DFT results

Formula; Symmetry; Functional; V/N [A^3/atom]; experiment
HgLi₃; Fm3̄m; PBE; 18; volume 17.65 Å³/atom (diffraction)